Computed values

Hg2SnSiAs4 (I-4) by PET-MAD-S 1.6 (machine-learned potential) → elastic constant C44 38.57 GPa, Poisson's ratio (Hill average) 0.299, longitudinal speed of sound in a polycrystal 3.818 km/s, transverse speed of sound in a polycrystal 2.046 km/s, elastic Debye temperature 228.8 K
KSr2O6I (R-3), +1.5% biaxial strain parallel to (11-20), zero out-of-plane strain by DFT (PBEsol) → lowest optical phonon at the zone centre (negative if imaginary) 102.0 cm⁻¹, mean electronic relative permittivity 3.284, long-wavelength refractive index (mean over directions) 1.812
In4BP2Sb3 (R3m) by DFT (PBEsol) → formation energy 0.09 eV/atom
Ba2SrIn4O9 (R32) by r2SCAN meta-GGA (remark: doubtful: the cell and its end members may not have kept one structure) → energy of mixing from Ba3In4O9 and Sr3In4O9 in the R32 structure 14.94 meV/atom
Cd7HgS8 (P3m1) by Stillinger-Weber (force field) → lowest optical phonon at the zone centre (negative if imaginary) 31.08 cm⁻¹
HgZn3S3Te (R3m), uniaxial strain ∥ [1-100]: +1.6% by Stillinger-Weber (force field) (remark: without LO-TO splitting) → highest zone-center phonon 450 cm-1
LiZnAs (P6_3mc) by DD-RSH-CAM → calculated band gap 1.32 eV [measured: LiZnAs (F-43m): band gap 1.51 eV (300 K, optical absorption edge)]
TaWMoRh (P4mm) by r2SCAN meta-GGA → formation energy -0.10 eV/atom
Mn3Pt2 (P4/mmm), on the lattice of Mn3Ni2 by DFT (PBEsol) → magnetic moment 1.56 μB/atom
InGa3N2As2 (R3m) by HSE06 hybrid DFT → calculated band gap 0.00 eV
Nb2RuNi (P4/mmm), lattice parameters set to W2RuNi values by HSE06 hybrid DFT → lowest optical phonon at the zone centre (negative if imaginary) 106.7 cm⁻¹
CaCu2Ga3 (P6/mmm) by BEEF-vdW → density of states within about 0.2 eV of the Fermi level 0.278 states/eV per atom
Cs2RbKF4 (P2/m) by r2SCAN meta-GGA → lowest optical phonon at the zone centre (negative if imaginary) 44.74 cm⁻¹
wurtzite CdSe (P6_3mc), uniaxial strain ∥ [11-20]: +1.5% by bond-order (force field) → energy relative to the unstrained cell 0.958 meV/atom, uniaxial stress, positive in tension 0.804 GPa
AlGe2Sb (I-42d) by QSGW → calculated band gap 0.90 eV
Mg2GeO4 (I-42d) by r2SCAN+D3(BJ)-ATM → volume 12.0 Å³/atom [measured: Mg2GeO4 (Fd-3m): volume 10.01 Å³/atom (diffraction)]